formula; symmetry; system; theory; remark; result; experiment
manganese iron germanide (Mn₂FeGe); #123; -; PBEsol+DMFT; -; "largest lasting magnetic moment of any d shell in the paramagnetic regime 2.129 μ_B; max. instantaneous d moment 2.731 μ_B"; -
Na₂ThBrCl₅; #8; -; PET-OMat-S+D3(BJ) (machine-learned potential); -; ΔE_f -2.23 eV per atom; -
MgAl2Te4; I-4; -; DFT (PBEsol); doubtful; m_e* 0.41 m_0; -
PtZr2S3Se3; P3m1; -; MACE-MPA-0+D3(BJ) (machine-learned potential); -; B_0 45 GPa; -
ordered Be₂Zr₀.₅Ti₀.₅; #71; -; HISS; -; "density of electronic states g(E) within roughly 0.2 eV on either side of the Fermi level 0.357 states/eV per atom; polycrystalline shear modulus in the Voigt-Reuss-Hill approximation 115.7 GPa; VRH Young's modulus 267.8 GPa; Voigt-Reuss-Hill Poisson ratio ν_VRH 0.157; longitudinal sound speed in the polycrystalline material 8.509 km s⁻¹; shear sound speed (polycrystalline) 5.428 km s⁻¹"; -
SrAu; R-3m; -; vdW-DF-C09; without LO-TO splitting; ω_max(Γ) 144 cm^-1; -
Ir-Zn compound Ir₃Zn; #187; cell parameters taken from Co₃Zn; r2SCAN meta-GGA; -; "density of electronic states g(E) within roughly 0.2 eV on either side of the Fermi level 0.641 states/eV per atom; Fermi-surface average of v_F 5.532 10⁵ m/s"; -
Zr-Au compound ZrAu; #63; cell parameters taken from ZrRh; DFT-LDA; -; "density of electronic states g(E) within roughly 0.2 eV on either side of the Fermi level 0.983 states/eV per atom; Fermi-surface average of v_F 2.666 10⁵ m/s"; -
α-quartz SiO2; P3221; -; r2SCAN meta-GGA; -; "unit-cell edge length a 4.921 Å; cell parameter along the c axis 5.417 Å; crystallographic density D_x 2.635 g/cc; mean nearest-neighbour distance 1.612 Å"; a = 4.913, c = 5.405 Å (low quartz (α quartz)), density = 2.65 g/cm³ (β-quartz (low-temperature form, trigonal), 293 K)
yttrium indium oxide (Y₃InO); #221; -; DFT-LDA; -; average volume per atom 20.3 Å^3/atom; -
lanthanum platinum copper carbide (La₂PtCuC); #123; cell parameters taken from La₂CoCuC; DFT (PBEsol); -; "density of electronic states g(E) within roughly 0.2 eV on either side of the Fermi level 0.713 states/eV per atom; Drude plasma energy ħω_p averaged over directions 4.662 eV; intraband plasma frequency ω_p (E ∥ ab) 4.023 eV; ħω_p,c 5.730 eV; ρ × λ (directional average) 11.16 10⁻¹⁶ Ω m²; ρ_0λ within the basal plane 14.29 10⁻¹⁶ Ω m²"; -
lanthanum titanium germanide (LaTi₂Ge₄); #139; -; PET-OMat-S (machine-learned potential); -; ΔE_f -0.50 eV per atom; -
BC8 silicon; -; at a pressure of 1.5 GPa; r2SCAN meta-GGA; -; average volume per atom 18.0 Å^3/atom; Si (Ia-3) at ambient pressure: volume = 18.26 Å³/atom (diffraction)
lithium lanthanum sulfide (LiLaS₂); #164; -; DFT (PBEsol); doubtful; hole conductivity effective mass (directional harmonic mean) 0.745 m_0; -
TiAlGe; P-62m; -; r²SCAN+SOC; -; "density of electronic states g(E) within roughly 0.2 eV on either side of the Fermi level 0.459 states/eV per atom; maximum local spin moment 0.403 μ_B; maximum absolute site-resolved orbital moment m_orb 0.004 μ_B"; -
ordered Ge₀.₂₅Sn₀.₆₂₅Si₀.₁₂₅; #35; under biaxial strain of +3% in the (001) plane; DFT-LDA; -; average volume per atom 30.7 Å^3/atom; -
MgCd₄Se₂Te₃; #160; -; r2SCAN meta-GGA; -; "unit-cell edge length a 4.506 Å; cell parameter along the c axis 55.11 Å; crystallographic density D_x 5.217 g/cc; mean nearest-neighbour distance 2.730 Å"; -
rock-salt GaN; Fm-3m; +2% uniaxial strain along [001]; HSE06 hybrid DFT; -; calculated bandgap 1.70 eV; unstrained GaN (phase not stated): band gap = 3.5 eV (direct, at low temperature)
Zr-Fe-Au compound ZrFe₄Au; #216; under biaxial strain of -1% in the (001) plane; HISS; -; magnetization M 1.76 μB/atom; -
magnesium yttrium hafnium oxide (MgY₂HfO₆); #148; -; r²SCAN+D3(BJ)-ATM; -; hole conductivity effective mass (directional harmonic mean) 1.256 m_0; -
Sc₆Se₃Te₂O; #12; -; HSE12s; -; average volume per atom 20.5 Å^3/atom; -
LuCuO2; P63/mmc; -; optB88-vdW; -; calculated direct band gap 2.412 eV; -
niobium telluride (Nb₃Te₂); #139; under biaxial strain of -1% in the (001) plane; r²SCAN+D3(BJ); -; calculated bandgap 0.00 eV; -
ordered Cs₀.₂₅Rb₀.₇₅Cl₂; #8; -; DFT (PBEsol); -; ΔE_f -1.41 eV per atom; -
LuOs2Al2B; P4/mmm; -; PET-OMat-S (machine-learned potential); without LO-TO splitting; ω_max(Γ) 643 cm^-1; -
PdSe2; P21/c; -; DFT-LDA; doubtful: it relaxed to a cell whose proportions differ from the given one's by over 8%; average volume per atom 19.6 Å^3/atom; PdSe2 (Pbca): volume = 21.20 Å³/atom (diffraction)
Ba₂AuO₂F; #166; -; DD-RSH-CAM; -; calculated direct band gap 5.088 eV; -
Ag₂CdSiSe₃Te; #8; ε_biax = +3% in the (100) plane, all other strains zero; r2SCAN meta-GGA; -; minimum optical phonon frequency ω_min at the Γ point (imaginary modes negative) 30.57 cm^-1; -
KrCl₂ (krypton dichloride); #136; -; GW (G0W0 from r²SCAN); -; calculated direct band gap 7.508 eV; -
MgSc2GeO6; P-3m1; +1.6% biaxial strain in the (0001) plane; r2SCAN meta-GGA; -; "unit-cell edge length a 3.262 Å; cell parameter along the c axis 12.95 Å; crystallographic density D_x 3.937 g/cc; mean nearest-neighbour distance 1.980 Å; shortest bond length from O to its first coordination sphere 1.887 Å; maximum distance from O to its first-shell neighbors 2.049 Å"; -
SrMg₂AsBi; #156; cell parameters taken from CaMg₂AsBi; DFT (PBEsol); doubtful; low-frequency dielectric constant 16.1; -
barium bismuth niobium oxide (Ba₂BiNbO₆); #148; -; DFT-LDA; -; calculated bandgap 1.99 eV; Ba2BiNbO6 (double perovskite, R-3): band gap = 2.8 eV (film, 300 K, UV-vis-NIR absorption)